PBE gives orthorhombic Ba2SrTi3O9 (space group Cmmm, No. 65) an atomic volume of 12.7 Å3/atom. vdW-DF-C09 predicts that cubic BaCu3Ru4O12 (space group Im-3, No. 204) (remark: doubtful) has an atomic volume of 10.4 Å3/atom. PBEsol gives MgC2 (space group C2/c) an atomic volume of 11.9 Å3/atom. PET-MAD-S 1.6 (machine-learned potential) gives orthorhombic Li8SiGeO8 (space group Amm2, No. 38) (under uniaxial strain of -0.5% in the [010] direction) an atomic volume of 9.2 Å3/atom. PBE predicts that trigonal InGaPAs (space group P3m1, No. 156) has an atomic volume of 25.1 Å3/atom. PBE+D3(BJ) gives orthorhombic Cd2SeSO8 (space group Amm2, No. 38) (-1.6% biaxial strain parallel to (001)) an atomic volume of 13.8 Å3/atom. CHGNet 0.3.0 (machine-learned potential) gives orthorhombic ZrSi3O8 (space group Fmm2, No. 42) (-1.5% biaxial strain parallel to (100)) an atomic volume of 20.6 Å3/atom. PBEsol gives tetragonal Ba3ZrTi2O9 (space group P4/mmm, No. 123) (-0.5% biaxial strain parallel to (001)) an atomic volume of 13.2 Å3/atom. LDA gives rocksalt silver chloride (+1% biaxial strain parallel to (001)) an atomic volume of 19.4 Å3/atom. Experimentally, unstrained AgCl (Fm-3m) has a volume of 21.33 Å³/atom (diffraction). PBE predicts that monoclinic Nb2Mo2Se5S (space group Pm, No. 6) (+2.4% biaxial strain parallel to (001)) has an atomic volume of 20.4 Å3/atom. PET-OMat-S (machine-learned potential) gives tetragonal zirconium disilicide (ZrSi2) (space group I4/mmm, No. 139) an atomic volume of 16.5 Å3/atom. When ZrSi2 (Cmcm) is measured, the volume is 16.79 Å³/atom (diffraction). PET-OMAD-S (machine-learned potential) gives kesterite CZTSe (space group I-4, No. 82) (under uniaxial strain of -2.25% in the [001] direction) an atomic volume of 22.5 Å3/atom. When unstrained Cu2ZnSnSe4 (I-42m) is measured, the volume is 22.93 Å³/atom (diffraction). PBE predicts that orthorhombic CoZn2O3 (space group Cmc2_1, No. 36) (FM) has an atomic volume of 12.2 Å3/atom. PBE gives hexagonal Y2AlAs3 (space group P-6m2, No. 187) an atomic volume of 23.4 Å3/atom. PET-OMAD-S (machine-learned potential) gives trigonal HfSi3C4 (space group P3m1, No. 156) (pressure: 10 GPa) an atomic volume of 11.1 Å3/atom. PET-OMat-S (machine-learned potential) predicts that Fe2RuPd2Ni3 (space group Pmm2) has an atomic volume of 12.7 Å3/atom. PBE+D3 predicts that triclinic SbPF10 (space group P-1, No. 2) has an atomic volume of 14.5 Å3/atom. MACE-MPA-0 (machine-learned potential) predicts that GaAlO3 (space group R3c) (+0.8% biaxial strain in the (0001) plane) has an atomic volume of 9.4 Å3/atom. r2SCAN predicts that rhombohedral Hf2Zr2CN3 (space group R-3m, No. 166) has an atomic volume of 12.0 Å3/atom. PBEsol gives tetragonal AlGa2P2As (space group I-4m2, No. 119) an atomic volume of 21.1 Å3/atom. PBE predicts that beta-tin silicon (space group I4_1/amd, No. 141) (under uniaxial strain of +2.4% in the [110] direction) has an atomic volume of 15.4 Å3/atom. In the lab, unstrained Si (Fd-3m) shows a volume of 20.02 Å³/atom (298 K, diffraction). PBE predicts that hexagonal H4NF (space group P6_3mc, No. 186) has an atomic volume of 10.3 Å3/atom. When it is measured, the volume is 10.17 Å³/atom (diffraction). MACE-MPA-0 (machine-learned potential) predicts that orthorhombic MnHg2Ga2 (space group Fmmm, No. 69) (remark: not the ground state) has an atomic volume of 21.7 Å3/atom. PBEsol predicts that tetragonal VTaO4 (space group I4_1md, No. 109) has an atomic volume of 10.9 Å3/atom. PBE+D3(BJ) predicts that MgCd2ZnSe4 (space group Amm2) has an atomic volume of 27.0 Å3/atom. rev-vdW-DF2 predicts that Mn2BiP2 (space group P63/mmc) has an atomic volume of 16.9 Å3/atom. PBEsol predicts that Li2GaBC2 (space group P-6m2) has an atomic volume of 10.1 Å3/atom. MACE-MPA-0 (machine-learned potential) predicts that BaNi2AsBi (space group I4mm) has an atomic volume of 23.0 Å3/atom. PBEsol+D3(BJ) predicts that trigonal InGaN2 (space group P3m1, No. 156) has an atomic volume of 13.3 Å3/atom. SevenNet-0 (machine-learned potential) gives Mg3CdO4 (space group Pm-3m) an atomic volume of 11.0 Å3/atom. r2SCAN predicts that rocksalt yttrium antimonide (space group Fm-3m, No. 225) has an atomic volume of 30.0 Å3/atom. In experiments on it, the volume is 29.28 Å³/atom (diffraction). PBE predicts that Li3LaPAs (space group P3m1) has an atomic volume of 18.5 Å3/atom.